DFT results

WMo₃S₈ [Pmm2], +1.5% biaxial strain in the (010) plane by PBE+D3(BJ) -> a 3.197 Å, b-axis length 12.03 Å, unit cell dimension c 5.538 Å, density 5.680 g/cm³, mean NN distance 2.410 Å, shortest W–neighbor distance in the first coordination shell 2.408 Å
Co₂Pd₂SiGe [P3m1] by DFT (PBEsol) -> a 4.008 Å, unit cell dimension c 5.499 Å, density 9.363 g/cm³, mean NN distance 2.389 Å, shortest Si–neighbor distance in the first coordination shell 2.315 Å, longest Si–X distance (X = first-shell neighbor) 2.315 Å
scandium niobate (ScNbO₄) [Cmmm], +0.75% uniaxial strain along [100] by DFT (PBE) -> a 6.751 Å, b-axis length 6.921 Å, unit cell dimension c 3.127 Å, density 4.589 g/cm³, mean NN distance 2.013 Å, shortest Nb–neighbor distance in the first coordination shell 1.976 Å
rutile SnO2 [P42/mnm], -1.2% biaxial strain in the (110) plane by DFT (PBE) -> a 4.814 Å, unit cell dimension c 3.204 Å, density 6.744 g/cm³, mean NN distance 2.073 Å, shortest O–neighbor distance in the first coordination shell 2.067 Å, longest O–X distance (X = first-shell neighbor) 2.098 Å; vs experimental value: unstrained SnO2 (P42/mnm): density 7 g/cm³ (288 to 298 K); unstrained SnO2 (rutile, P42/mnm): a = 4.737, c = 3.186 Å (low temperature)
MnCo₃Ni [R3m] by DFT (PBEsol) -> a 2.436 Å, unit cell dimension c 29.99 Å, density 9.389 g/cm³, mean NN distance 2.411 Å, shortest Co–neighbor distance in the first coordination shell 2.394 Å, longest Co–X distance (X = first-shell neighbor) 2.478 Å
θ-dinickel silicide [P6₃/mmc] by DFT (PBEsol) -> a 3.871 Å, unit cell dimension c 4.914 Å, density 7.577 g/cm³, mean NN distance 2.309 Å; vs experimental value: a = 3.836, c = 4.948 Å (diffraction), density 7.91 g/cm³ (θ, hexagonal, high-temperature)
CrPCl [P-6m2], at 6 GPa by rev-vdW-DF2 -> a 3.358 Å, unit cell dimension c 10.77 Å, density 3.739 g/cm³, mean NN distance 2.370 Å, shortest P–neighbor distance in the first coordination shell 2.256 Å, longest P–X distance (X = first-shell neighbor) 2.308 Å
Hf₂Ti₃O₁₀ [R-3m], at 5 GPa by DFT (PBE) -> a 3.495 Å, unit cell dimension c 41.73 Å, density 7.454 g/cm³, mean NN distance 2.064 Å, shortest Ti–neighbor distance in the first coordination shell 1.993 Å, longest Ti–X distance (X = first-shell neighbor) 2.117 Å
Na₅InS₄ [P2₁/m] by DFT (PBEsol) -> a 6.700 Å, b-axis length 8.755 Å, unit cell dimension c 7.807 Å, density 2.597 g/cm³, mean NN distance 2.620 Å, lattice angle β of the conventional cell 91.07 degrees
W3MoSe2Te6 [Pm] by PBE+D3(BJ) -> a 6.244 Å, b-axis length 3.407 Å, unit cell dimension c 13.29 Å, density 9.227 g/cm³, mean NN distance 2.645 Å, lattice angle β of the conventional cell 90.07 degrees
WRuO4 [P-421m], +3% biaxial strain in the (001) plane by DFT (PBEsol) -> a 4.901 Å, unit cell dimension c 5.511 Å, density 8.753 g/cm³, mean NN distance 1.960 Å, shortest O–neighbor distance in the first coordination shell 1.908 Å, longest O–X distance (X = first-shell neighbor) 2.082 Å
InAl₄P₅ [R3m], -3% uniaxial strain along [0001] by DFT (PBE) -> a 3.980 Å, unit cell dimension c 47.05 Å, density 2.914 g/cm³, mean NN distance 2.366 Å, shortest Al–neighbor distance in the first coordination shell 2.332 Å, longest Al–X distance (X = first-shell neighbor) 2.405 Å
iron antimonate (FeSbO₄) [Cmmm] by r2SCAN meta-GGA -> a 6.454 Å, b-axis length 6.696 Å, unit cell dimension c 3.084 Å, density 6.022 g/cm³, mean NN distance 1.983 Å, shortest Sb–neighbor distance in the first coordination shell 1.961 Å; vs experimental value: FeSbO4 (rutile, P42/mnm): density 6 g/cm³ (powder)
Cs₂CuSbF₆ [P4/mmm], at 10 GPa by DFT (PBEsol) -> a 4.296 Å, unit cell dimension c 8.472 Å, density 6.002 g/cm³, mean NN distance 2.266 Å, longest Cu–X distance (X = first-shell neighbor) 2.148 Å, ΔV/V_0 -19.38 %
HfCo₆Ge₆ [P6/mmm] by DFT (PBEsol) -> a 4.979 Å, unit cell dimension c 7.685 Å, density 9.740 g/cm³, mean NN distance 2.424 Å, shortest Ge–neighbor distance in the first coordination shell 2.395 Å, longest Ge–X distance (X = first-shell neighbor) 2.611 Å
β-GaAlO₃, +1.5% uniaxial strain along [010] by DFT (PBE) -> a 12.18 Å, b-axis length 3.072 Å, unit cell dimension c 5.767 Å, density 4.581 g/cm³, mean NN distance 1.824 Å, shortest Ga–neighbor distance in the first coordination shell 1.965 Å
Li₇TaO₆ [R3] by DFT (PBEsol) -> a 5.532 Å, unit cell dimension c 14.56 Å, density 4.204 g/cm³, mean NN distance 1.919 Å, shortest Ta–neighbor distance in the first coordination shell 1.988 Å, longest Ta–X distance (X = first-shell neighbor) 2.029 Å
La3Si2 [P4/mbm] by DFT-LDA -> a 7.770 Å, unit cell dimension c 4.331 Å, density 6.006 g/cm³, mean NN distance 2.850 Å, shortest La–neighbor distance in the first coordination shell 3.149 Å, longest La–X distance (X = first-shell neighbor) 3.195 Å; vs experimental value: a = 7.87, c = 4.5 Å, density 5.633 g/cm³ (X-ray)
YMn₃Nb₃Ge₆ [P6mm] by DFT (PBEsol) -> a 5.381 Å, unit cell dimension c 8.339 Å, density 7.688 g/cm³, mean NN distance 2.560 Å
cubic perovskite cesium magnesium fluoride, +1.5% uniaxial strain along [111] by DFT (PBEsol) -> a 4.194 Å, density 4.823 g/cm³, mean NN distance 2.267 Å, shortest Mg–neighbor distance in the first coordination shell 2.097 Å, longest Mg–X distance (X = first-shell neighbor) 2.097 Å, average Poisson strain -0.299 %
AgCuTcCl6 [R3] by rVV10 -> a 6.292 Å, unit cell dimension c 17.39 Å, density 4.029 g/cm³, mean NN distance 2.337 Å
Cr₂FeRuN [P4/mmm], +2% biaxial strain in the (110) plane by DFT (PBEsol) -> a 3.780 Å, unit cell dimension c 3.733 Å, density 8.566 g/cm³, mean NN distance 2.028 Å, shortest N–neighbor distance in the first coordination shell 1.866 Å, longest N–X distance (X = first-shell neighbor) 1.890 Å
CuZr [Cm], +3% biaxial strain in the (010) plane by DFT (PBE) -> a 6.737 Å, b-axis length 8.019 Å, unit cell dimension c 5.520 Å, density 7.108 g/cm³, mean NN distance 2.641 Å, shortest Cu–neighbor distance in the first coordination shell 2.537 Å; vs experimental value: unstrained CuZr (amorphous, metallic glass): density 7.33 g/cm³
Nb₃WO₈ [Cmmm], at 9 GPa by r2SCAN meta-GGA -> a 6.927 Å, b-axis length 6.959 Å, unit cell dimension c 5.613 Å, density 7.248 g/cm³, mean NN distance 1.971 Å, shortest W–neighbor distance in the first coordination shell 1.914 Å